HISS+SOC run on ordered Hg0.4Zn0.6S0.8Se0.2 (100) [I-4m2, No. 119], 7.9 Å film finished: theoretical min. direct gap = 2.561 eV
sX-LDA run on Al2GaB2N5 (010) [Imm2, No. 44], 14.3 Å film finished: theoretical min. direct gap = 2.792 eV
PBEsol run on ordered CdSe0.8Te0.2 (100) [I-4, No. 82], 4.9 Å film finished: theoretical min. direct gap = 1.601 eV [experiment: CdSe0.8Te0.2 (alloy, P63mc): band gap 1.56 eV (film, optical absorption)]
TM run on IrSbP (010) [P21/c, No. 14], 12.3 Å film finished: theoretical min. direct gap = 0.400 eV
HSEsol run on ordered In0.4Al0.6P (11-20) [R3m, No. 160], 6.0 Å film finished: theoretical min. direct gap = 1.278 eV
HSE06 run on ordered In0.8Al0.2As (100) [I-4, No. 82], 9.5 Å film finished: theoretical min. direct gap = 1.519 eV
vdW-DF run on VNbO5 (010) [P21/m, No. 11], 5.5 Å film finished: theoretical min. direct gap = 2.446 eV
HSE12s run on NiW2B2 (010) [Immm, No. 71], 4.5 Å film (remark: doubtful) finished: theoretical min. direct gap = 0.620 eV
HSE06@PBE run on alpha-LiIO3 finished: theoretical min. direct gap = 4.912 eV
HSE06 run on Zn2BaSb2 (10-11) [P-3m1, No. 164], 10.5 Å film finished: theoretical min. direct gap = 1.080 eV
LDA run on NaHF2 [Pnnm], (001) surface, 8.6 Å film finished: theoretical min. direct gap = 6.333 eV
HSE06 run on TlFrCl3 (110) [Fm-3m, No. 225], 11.7 Å film finished: theoretical min. direct gap = 1.976 eV